DFT results

At the r²SCAN level, Fe3As [I-4] shows a V/N of 13 A^3/atom.
According to r²SCAN, KTcH7 [I4/mmm] has a computed E_gap of 2.4 eV.
According to r²SCAN, Li3(CN2)(N3) [R3m] has a density of 1.61 g/cm³ and an energy of cohesion of 4.47 eV/atom.
According to vdW-DF-cx, Tl2PbSb2O5 [Imm2, no. 44] has an E_form of -1.0 eV/atom.
At the HSE level, As2O3 [C2] shows a computed direct band gap of 5.01 eV. When As2O3 (monoclinic, P21/c) is measured, the band gap is 4.0 eV.
At the r²SCAN+rVV10 level, Mg2AlSbN4 [Pc, no. 7] shows an E_form of -0.9 eV/atom.
At the r²SCAN level, Rb2LiTlF6 [Fm-3m] shows a net spin moment of 0.0 μ_B/atom.
At the r²SCAN level, Ti2Sn [P6_3/mmc, no. 194] shows a maximum local magnetic moment of 0.89 μ_B, a μ0M of 0.00 T and an abs(P(EF)) of 0.0 %.
At the r²SCAN+U level, SrV2(P2O7)2 [P-1] shows a V/N of 12 A^3/atom.
According to HSE06+D3, SrMgZnBi2 [P3m1, no. 156] has a V/N of 29 A^3/atom.
At the HSE level, Cs2Al2Sb2O7 [P-3m1, no. 164] shows a net spin moment of 0.0 μ_B/atom.
According to GGA-PBE, Cs4PbMnTe4 [I-4] has a maximum local magnetic moment of 4.21 μ_B, a μ0M of 0.00 T and a magnetic energy difference ΔE = E_other − EFM (lowest-energy other order) of -13 meV per magnetic atom.
At the r²SCAN level, ordered Ga0.5Al0.5BO3 [C2/c, no. 15] shows an E_form of -2.6 eV/atom.
At the r²SCAN+D4 level, LuCl3 [Pnma, no. 62] shows a net spin moment of 0.0 μ_B/atom.
According to r²SCAN, PtReF6 [C2/m, no. 12] has a density of 7.13 g/cm³ and an energy of cohesion of 4.07 eV/atom.
According to r²SCANh, dolomite-type BaSn(BO3)2 has a net spin moment of 0.0 μ_B/atom.
At the HSE level, Rb3BiO4 [P2/c, no. 13] shows a computed E_gap of 2.4 eV.
At the r²SCAN level, CeFeCoB6 [Imm2, no. 44] shows a net spin moment of 0.3 μ_B/atom.
According to r²SCAN+rVV10, CuMo2Cl7 [P-1, no. 2] has a maximum local magnetic moment of 1.61 μ_B and a μ0M of 0.00 T.
At the r²SCAN level, Sc3In3TeO12 [R3] shows an E_form of -2.5 eV/atom.
At the r²SCAN level, Cu2GeO4 [C2/m] shows a maximum local magnetic moment of 0.57 μ_B, a μ0M of 0.00 T and a magnetic energy difference ΔE = E_other − EFM (lowest-energy other order) of -16.2 meV per magnetic atom. Experiment gives Cu2GeO4 (I41/amd) an ordered moment of 0.89 μB (for Cu, roughly, at 2 K, by neutron diffraction, on a powder).
According to r²SCAN, MnFeAlB2 [Cmcm, no. 63] (element: Fe) has a Fe EFG Vzz of 0.55 10²¹ V/m² and an EFG asymmetry parameter η at Fe of 0.63.
According to r²SCAN, Cr2VF6 [P2_1/c, no. 14] has a V/N of 13 A^3/atom.
At the HSE level, Ga2(BO3)F3 [P31c, no. 159] shows a computed direct band gap of 6.51 eV.